formula, space group, system, method, remark, cell volume per atom [Å³ per atom], experiment
HfSn3O8, P2, at 3 GPa, PET-OMat-S (machine-learned potential), -, 12.2, -
TiCo₆Ge₆, P6/mmm, -1% uniaxial strain along [11-20], MACE-MPA-0 (machine-learned potential), -, 13.1, -
Nb₇Mo, P4/mmm, +1.5% biaxial strain in the (110) plane, r2SCAN+D3(BJ), -, 17.5, -
W₂MnPtNi₂, P4mm, +1.6% biaxial strain in the (100) plane, DFT-PBEsol, -, 13.5, -
Ni₅PdGe₃, Amm2, -, DFT-r2SCAN, doubtful: it relaxed to a cell whose proportions differ from the given one's by over 8%, 12.4, -
Ga₇P₂As₃Sb₂, Cm, -, WC, -, 23.7, -
ordered Ba₀.₅Ca₀.₅SnO₃, P4/mmm, -, SevenNet-0 (machine-learned potential), -, 14.0, -
wurtzite indium monoarsenide, -, -, DFT-r2SCAN, -, 28.5, InAs (F-43m): volume 27.79 Å³/atom (diffraction)
post-perovskite CaRhO₃, -, -, SevenNet-l3i5 (machine-learned potential), -, 11.6, -
NbW2CoAl2, Pmma, -, r2SCAN+rVV10, -, 14.6, -
La8As2Te4SeS, C2/m, -, BEEF-vdW, -, 31.6, -
Fe₃GaCd₂, P4/mmm, -, DFT-r2SCAN, -, 15.0, -
La₇O₅F₁₁, C2, -, DFT-PBEsol, -, 14.9, -
Y₂TaCo₂, Immm, -, DFT-r2SCAN, -, 19.2, -
Hf₄N₂O₅, I4cm, -, DFT-r2SCAN, -, 11.7, -
NbNi3Ge2, P63/mmc, -, AM05, -, 12.7, -
Ba₃IrO₅, Immm, -, DFT-PBEsol, -, 16.4, -
Ru₇RhNi₂, P3m1, -, DFT-PBEsol, -, 12.9, -
triberyllium dinitride, P6₃/mmc, +1.5% biaxial strain in the (0001) plane, optB88-vdW, -, 7.0, unstrained Be3N2 (Ia-3): volume 6.75 Å³/atom (diffraction)
Co₂NiSn, P4/mmm, -, SevenNet-l3i5 (machine-learned potential), -, 13.1, -
copper(I) perrhenate, I4₁cd, -, DFT-HSE06, -, 16.0, -
IrGa₂O₆, Pnnm, +1% uniaxial strain along [100], MACE-MPA-0 (machine-learned potential), -, 11.2, -
Na5InF8, R-3m, started as R-3m, DFT-HSE06, -, 15.1, -
ordered CdS₀.₂₅Te₀.₇₅, P3m1, -, PET-OMat-S (machine-learned potential), -, 33.7, -
Ca₃HfRh₈, P3m1, -, DFT-r2SCAN, -, 17.1, -
carbon dioxide, Cmce, at 1 GPa, rVV10, -, 13.0, "CO2 (Pa-3) at ambient pressure: volume 14.82 Å³/atom (150 K, diffraction)"
ordered Hg₀.₃₇₅Mg₀.₆₂₅S₀.₈₇₅Se₀.₁₂₅, P3m1, +2% biaxial strain in the (0001) plane, DFT-r2SCAN, -, 24.8, -
ThTlCuSe₃, Cmcm, -, DFT-PBEsol, -, 26.4, "volume 26.79 Å³/atom (100 K, diffraction)"
Ag₃In₂, C2/m, -, DFT-PBEsol, -, 20.0, -
InGa₂Sb₃As₆, P3m1, -, DFT-PBEsol, -, 28.3, -
CdGa₄P₄S, R3m, +1.5% biaxial strain in the (10-10) plane, DFT-HSE06, -, 21.6, -
B₄NP₂As, P3m1, -, GFN1-xTB (tight binding), -, 10.8, -